Computed values

SrMg4Ge3 (space group P4/mmm) / r2SCAN / volume 23 Å^3/atom
Sr9Cu2Zn4O14 (space group C2/m) / r2SCAN / volume 15 Å^3/atom; vs experiment: volume = 15.44 Å³/atom (diffraction)
octalithium silicate (Li8SiO6) (space group P63cm) / HSE06 / volume 9 Å^3/atom; vs experiment: volume = 9.03 Å³/atom (diffraction)
LiCaSb (space group Pnma) / r²SCANh / volume 25 Å^3/atom
PuPb2 (space group I41/amd) / r2SCAN / volume 29 Å^3/atom
barium trimolybdate (BaMo3O10) (space group P21/c) / r²SCANh / volume 14 Å^3/atom
dirubidium disulfide (Rb2S2) (space group P-62m) / r²SCAN+rVV10 / volume 34 Å^3/atom; vs experiment: Rb2S2 (R-3m): volume = 39.38 Å³/atom (diffraction)
Zr4N3 (space group C2/m) / r2SCAN / volume 14 Å^3/atom
G-phase Hf6Ni16Ge7 / r2SCAN / volume 13 Å^3/atom
BaCdSbP (space group I4/mmm) / r²SCAN+rVV10 / volume 28 Å^3/atom
Sr4GaSi3 (space group Pmm2) / PBEsol / volume 28 Å^3/atom
ZrTi5C6 (space group C2/m) / r2SCAN / volume 11 Å^3/atom
CsMgPdF5 (space group Imma) / r²SCAN+rVV10 / volume 16 Å^3/atom
YTaCo4B4 (space group P4/mmm) / PBEsol / volume 10 Å^3/atom
CaCuSb (space group P63/mmc) / r2SCAN / volume 23 Å^3/atom; vs experiment: volume = 23.29 Å³/atom (diffraction)
Nb3Rh7 (space group Cmmm) / r2SCAN / volume 15 Å^3/atom
TaWS4 (space group P-6m2) / optB86b-vdW / volume 19 Å^3/atom
ZrCu4Al2 (space group I4/mmm) / r2SCAN / volume 14 Å^3/atom
Bi2S3 (space group R-3m) / r²SCAN+D4 / volume 26 Å^3/atom; vs experiment: Bi2S3 (Pnma): volume = 25.11 Å³/atom (diffraction)
wadeite-type Rb2TiSi3O9 / r2SCAN / volume 14 Å^3/atom; vs experiment: volume = 13.65 Å³/atom (diffraction)
Mg2IrCu3 (space group R-3m) / r2SCAN / volume 14 Å^3/atom
tetragonal strontium bismuth niobium oxide / r2SCAN / volume 13 Å^3/atom; vs experiment: SrBi2Nb2O9 (Cmc21): volume = 13.53 Å³/atom (diffraction)
AgTeO3 (space group P21/m) / r2SCAN / volume 14 Å^3/atom
Mn2TiS4 (space group Cm) / r2SCAN / volume 18 Å^3/atom